Computed values

r2SCAN run on CuV5O12 (C2, #5) (remark: the magnetic order is undecided) finished: maximum magnetic moment on an individual atom = 1.35 Bohr magnetons, magnetic polarization J = 0.10 T, energy gain of the FM state over the most stable alternative spin configuration = 2 meV per magnetic atom
r2SCAN+U run on Bi16ZnNi7O48 (C2/m, #12) (remark: the magnetic order is undecided) finished: maximum magnetic moment on an individual atom = 1.69 Bohr magnetons, magnetic polarization J = 0.03 T, absolute spin polarisation at the Fermi level = 55 %, energy gain of the FM state over the most stable alternative spin configuration = -10 meV per magnetic atom
r2SCAN+U run on Cu23MnO24 (P-1) finished: maximum magnetic moment on an individual atom = 3.92 Bohr magnetons, magnetic polarization J = 0.00 T, energy gain of the FM state over the most stable alternative spin configuration = -29 meV per magnetic atom
r2SCAN+U run on Ni6GeO8 (Fm-3m, #225) finished: maximum magnetic moment on an individual atom = 1.67 Bohr magnetons, magnetic polarization J = 0.00 T, energy gain of the FM state over the most stable alternative spin configuration = -99 meV per magnetic atom
r2SCAN+U run on MgMnGeO4 (P4122, #91) finished: maximum magnetic moment on an individual atom = 4.05 Bohr magnetons, magnetic polarization J = 0.00 T, energy gain of the FM state over the most stable alternative spin configuration = -21 meV per magnetic atom
r2SCAN run on TiMnB3 (Cmcm) finished: maximum magnetic moment on an individual atom = 2.36 Bohr magnetons, magnetic polarization J = 0.00 T, absolute spin polarisation at the Fermi level = 0.00 %, energy gain of the FM state over the most stable alternative spin configuration = -6 meV per magnetic atom
r2SCAN run on Hf8Ti15OsO48 (P1, #1) (remark: the magnetic order is undecided) finished: maximum magnetic moment on an individual atom = 0.90 Bohr magnetons, magnetic polarization J = 0.03 T, energy gain of the FM state over the most stable alternative spin configuration = 0.0 meV per magnetic atom
r2SCAN run on Mn6Co5Ga (Cmmm) finished: maximum magnetic moment on an individual atom = 3.30 Bohr magnetons, magnetic polarization J = 2.15 T, absolute spin polarisation at the Fermi level = 48 %, energy gain of the FM state over the most stable alternative spin configuration = 71 meV per magnetic atom
r2SCAN run on HfMnCo4 (F-43m, #216) finished: maximum magnetic moment on an individual atom = 3.77 Bohr magnetons, magnetic polarization J = 1.44 T, absolute spin polarisation at the Fermi level = 62 %, energy gain of the FM state over the most stable alternative spin configuration = 96 meV per magnetic atom
r2SCAN run on Ta3MnFe8 (R3m, #160) finished: maximum magnetic moment on an individual atom = 3.63 Bohr magnetons, magnetic polarization J = 1.45 T, absolute spin polarisation at the Fermi level = 12 %, energy gain of the FM state over the most stable alternative spin configuration = 32 meV per magnetic atom
HSEsol run on K7Ca8PbBi8Cl48 (P-1, #2) (remark: the magnetic order is undecided) finished: maximum magnetic moment on an individual atom = 0.28 Bohr magnetons, magnetic polarization J = 0.01 T
OFR2 run on NiAs-type manganese arsenide (remark: the magnetic order is undecided) finished: maximum magnetic moment on an individual atom = 3.08 Bohr magnetons, magnetic polarization J = 1.13 T, absolute spin polarisation at the Fermi level = 10 %, energy gain of the FM state over the most stable alternative spin configuration = 4 meV per magnetic atom; vs measured: ordered moment = 3.3 μB (for Mn, at 4 K, by neutron diffraction), saturation magnetisation = 1.09 T (extrapolated to 0 K)
r2SCAN run on Sr2CoSi2O7 (P-421m) finished: maximum magnetic moment on an individual atom = 2.45 Bohr magnetons, magnetic polarization J = 0.00 T, energy gain of the FM state over the most stable alternative spin configuration = -6 meV per magnetic atom; vs measured: ordered moment = 2.94 μB (single crystal, for Co, 2.3 K, single-crystal neutron diffraction), saturation moment per atom = 0.2917 μB (single crystal, in a saturating field, 2 K, high-field magnetization up to 32 T)
r2SCAN run on Fe7Ga (I4/mmm, #139) finished: maximum magnetic moment on an individual atom = 2.71 Bohr magnetons, magnetic polarization J = 2.18 T, absolute spin polarisation at the Fermi level = 35 %, energy gain of the FM state over the most stable alternative spin configuration = 82 meV per magnetic atom
r2SCAN+rVV10 run on Cr3Nb5Se20 (Pm, #6) (remark: the magnetic order is undecided) finished: maximum magnetic moment on an individual atom = 2.83 Bohr magnetons, magnetic polarization J = 0.17 T, absolute spin polarisation at the Fermi level = 1 %, energy gain of the FM state over the most stable alternative spin configuration = 0.0 meV per magnetic atom
r2SCAN run on Zr2Sn (I4/mmm, #139) (remark: the magnetic order is undecided) finished: maximum magnetic moment on an individual atom = 0.26 Bohr magnetons, magnetic polarization J = 0.00 T, absolute spin polarisation at the Fermi level = 0.00 %, energy gain of the FM state over the most stable alternative spin configuration = -3 meV per magnetic atom
r2SCAN run on Zr3TaFe8 (R3m, #160) finished: maximum magnetic moment on an individual atom = 2.49 Bohr magnetons, magnetic polarization J = 0.98 T, absolute spin polarisation at the Fermi level = 9 %, energy gain of the FM state over the most stable alternative spin configuration = 91 meV per magnetic atom
r2SCAN0 run on Ba7Sr8VO16 (R-3m, #166) (remark: the magnetic order is undecided) finished: maximum magnetic moment on an individual atom = 2.50 Bohr magnetons, magnetic polarization J = 0.00 T, energy gain of the FM state over the most stable alternative spin configuration = -1 meV per magnetic atom
r2SCAN run on Ti12SnSb3 (Pmmm, #47) finished: maximum magnetic moment on an individual atom = 0.73 Bohr magnetons, magnetic polarization J = 0.44 T, absolute spin polarisation at the Fermi level = 24 %, energy gain of the FM state over the most stable alternative spin configuration = 29 meV per magnetic atom
r2SCAN run on FeCo2B (Pnma, #62) finished: maximum magnetic moment on an individual atom = 2.79 Bohr magnetons, magnetic polarization J = 1.71 T, absolute spin polarisation at the Fermi level = 54 %
r2SCAN run on V2SiO4 (Fd-3m, #227) finished: maximum magnetic moment on an individual atom = 2.05 Bohr magnetons, magnetic polarization J = 0.00 T, energy gain of the FM state over the most stable alternative spin configuration = -448 meV per magnetic atom
r2SCAN run on MnNb3S6 (P6322, #182) finished: maximum magnetic moment on an individual atom = 4.13 Bohr magnetons, magnetic polarization J = 0.27 T, absolute spin polarisation at the Fermi level = 55 %, energy gain of the FM state over the most stable alternative spin configuration = 19 meV per magnetic atom
r2SCAN+rVV10 run on Gd6WO12 (R-3, #148) finished: maximum magnetic moment on an individual atom = 6.83 Bohr magnetons, magnetic polarization J = 0.00 T, energy gain of the FM state over the most stable alternative spin configuration = -5 meV per magnetic atom
r2SCAN+U+rVV10 run on layered perovskite rubidium tetrafluoromanganate(II) finished: maximum magnetic moment on an individual atom = 4.23 Bohr magnetons, magnetic polarization J = 0.00 T, energy gain of the FM state over the most stable alternative spin configuration = -23 meV per magnetic atom